DFT results

In the lab, Ba3MgTa2O9 (P-3m1) shows a volume of 13.65 Å³/atom (diffraction). According to r2SCAN, 1:2 ordered perovskite Ba3MgTa2O9 has a volume per atom of 13.7 Å^3/atom.
As measured, CoP3 (Im-3) has a volume of 14.33 Å³/atom (diffraction). According to r2SCAN-L, CoP3 skutterudite has a volume per atom of 14.4 Å^3/atom.
In the lab, KZnF3 (Pm-3m) shows a volume of 13.29 Å³/atom (diffraction). At the r2SCAN level, cubic KZnF3 shows a volume per atom of 13.2 Å^3/atom.
According to PBE, HgCdSBr [No. 65] has a volume per atom of 29.4 Å^3/atom.
As measured, ScB2 (P6/mmm) has a volume of 10.08 Å³/atom (diffraction). At the BLYP level, AlB2-type ScB2 shows a volume per atom of 10.3 Å^3/atom.
In experiments on Rh (Fm-3m), the volume is 13.75 Å³/atom (diffraction). At the revPBE+D3 level, Rh [Fm-3m] shows a volume per atom of 13.5 Å^3/atom.
Experiment gives SmPd2Al3 (P6/mmm) a volume of 17.76 Å³/atom (diffraction). According to PBE+D3, SmPd2Al3 [No. 191] has a volume per atom of 17.5 Å^3/atom.
In the lab, Ba3Dy2P4S16 (Pbcn) shows a volume of 24.72 Å³/atom (293 K, diffraction). At the r2SCAN+D3 level, Ba3Dy2P4S16 [No. 60] shows a volume per atom of 24.6 Å^3/atom.
Measurements on GdSi (Pnma) find a volume of 22.12 Å³/atom (diffraction). At the RPBE level, GdSi [Pnma] shows a volume per atom of 22.9 Å^3/atom.
As measured, GdAgGe (P-62m) has a volume of 20.92 Å³/atom (diffraction). According to r2SCAN, GdAgGe [No. 189] has a volume per atom of 21.1 Å^3/atom.
Experimentally, Mn2VGa (Fm-3m) has a volume of 14.15 Å³/atom (diffraction). At the B3LYP level, Heusler Mn2VGa [Fm-3m] shows a volume per atom of 15.2 Å^3/atom.
According to vdW-DF2, Sc3CrO6 [No. 148] has a volume per atom of 12.0 Å^3/atom.
Measurements on As2O3 (P21/c) find a volume of 16.56 Å³/atom (diffraction). At the revPBE+D3 level, claudetite (As2O3) [No. 14] shows a volume per atom of 15.4 Å^3/atom.
Experiment gives Ni3TeO6 (R3) a volume of 10.34 Å³/atom (diffraction). At the optB86b-vdW level, Ni3TeO6 [No. 146] shows a volume per atom of 10.4 Å^3/atom.
When MnNiSb (F-43m) is measured, the volume is 17.16 Å³/atom (diffraction). According to B3LYP, half-Heusler MnNiSb [F-43m] has a volume per atom of 18.1 Å^3/atom.
Measurements on CeRu2Si2 (I4/mmm) find a volume of 17.15 Å³/atom (diffraction). At the r2SCANh level, CeRu2Si2 [No. 139] shows a volume per atom of 17.4 Å^3/atom.